crystal, space group, case, observed, theory, remark, result
calcium iridate (CaIrO₃), "P6₃22, hexagonal", "biaxial ε_∥ = +1%, (0001) plane", unstrained CaIrO3 (Cmcm): volume 11.34 Å³/atom (diffraction), r2SCAN+SOC, -, mean atomic volume 13.8 Å^3/atom
MoSTe, P3m1, on the lattice of TiSTe, -, r2SCAN+rVV10, doubtful, mean density of states in a window of roughly ±0.2 eV centred on E_F 0.307 states/eV per atom
Sc₂AlCo₃, "R-3m, rhombohedral", in the Sc₂FeCo₃ lattice, -, r²SCAN, -, mean density of states in a window of roughly ±0.2 eV centred on E_F 1.258 states/eV per atom; Voigt–Reuss–Hill shear modulus 54.16 GPa; E_VRH 145.2 GPa; elastic constant C11 253.9 GPa; elastic constant C12 106.6 GPa; elastic constant C13 108.4 GPa
NbWMn₄, "P-3m1, trigonal", -, -, BLYP, -, mean atomic volume 13.2 Å^3/atom
Pt2Pb3, P-3m1, -, -, r2SCAN+SOC, -, mean density of states in a window of roughly ±0.2 eV centred on E_F 0.467 states/eV per atom
Heusler Co2MnGa, Fm-3m, +3.6% biaxial strain in the (001) plane, -, PET-OMat-S (machine-learned potential), -, mean atomic volume 11.9 Å^3/atom
Pd₂AlPb₃, "Fmm2, orthorhombic", -, -, optPBE-vdW, -, mean density of states in a window of roughly ±0.2 eV centred on E_F 0.415 states/eV per atom
SbSe₂, "C2/m, monoclinic", "biaxial ε_∥ = -1%, (001) plane", -, rVV10, -, directionally averaged hole effective mass (harmonic mean) 0.216 m₀; strain energy 1.558 meV/atom; half-trace of the in-plane stress tensor (compression negative) -0.848 GPa
NaAu3HfTe4, P-43m, +2.4% biaxial strain in the (001) plane, -, PBEsol, -, directionally averaged hole effective mass (harmonic mean) 0.308 m₀; strain energy 5.221 meV/atom; half-trace of the in-plane stress tensor (compression negative) 1.171 GPa
lead(II) sulfide (PbS), "R3m, rhombohedral", -, -, WC, doubtful: the cell is unstable against strain in DFT, elastic constant C11 58.50 GPa; elastic constant C12 59.83 GPa; elastic constant C13 3.82 GPa; elastic constant C33 56.18 GPa; elastic constant C44 11.62 GPa
Ti₃Ni₄, "I4/mmm, tetragonal", -, -, PET-OMat-S (machine-learned potential), -, K_0 152 GPa
Ag₂CdBr₂I₂, "P1, triclinic", -, -, HSE06, -, mean atomic volume 36.7 Å^3/atom
Rb2CaCl2Br2, I4/mmm, -, -, r²SCAN, -, computed smallest valence-to-conduction band gap at the same k-point 5.220 eV
NpGa₃, "P4/mmm, tetragonal", -, -, PBEsol, not the ground state, net magnetization 0.00 μB/atom
Ca₃Zn₃Cd, "Imm2, orthorhombic", -, -, SOGGA11, doubtful: it includes the strain energy of another functional's geometry, ΔE_f -0.24 eV/atom
In₃Ga₂P₃Sb₂, "Imm2, orthorhombic", -, -, SevenNet-0 (machine-learned potential), -, K_0 47 GPa
HfV3Mo2Ge4, Amm2, -, -, PET-OMat-S (machine-learned potential), -, lowest optical-branch frequency at the BZ center (negative for an imaginary mode) 84.41 cm⁻¹
In₂Ga₂PSb₃, "P-4m2, tetragonal", -, -, r²SCAN, -, Voigt–Reuss–Hill shear modulus 30.12 GPa; E_VRH 75.98 GPa; elastic constant C11 98.76 GPa; elastic constant C12 21.43 GPa; elastic constant C13 38.93 GPa; elastic constant C33 81.27 GPa
CdMgSe₂, "Cmc2₁, orthorhombic", -, -, PBEsol, -, computed bandgap 0.55 eV
CaPdCuGa2, I-4m2, at 7.5 GPa, -, r²SCAN, -, (V − V_0)/V_0 -8.408 %
InAl₂As₂Sb, "Cm, monoclinic", in the InAl₂P₂Sb lattice, -, PBEsol, -, computed smallest valence-to-conduction band gap at the same k-point 1.126 eV
Zr₂Ni₃Cu₃, "R32, rhombohedral", -, -, PBEsol, -, mean atomic volume 13.4 Å^3/atom
Be₂CuScTe₄, "I-42m, tetragonal", in the Be₂CuGaTe₄ lattice, -, HSE06, -, average nearest-neighbor distance ⟨d_NN⟩ 2.483 Å; mean distance between the scandium site and the 4 closest atoms 2.728 Å
Ga₃Al₅N₇P, "P3m1, trigonal", -, -, WC, -, mean density of states in a window of roughly ±0.4 eV centred on E_F 0.062 states/eV per atom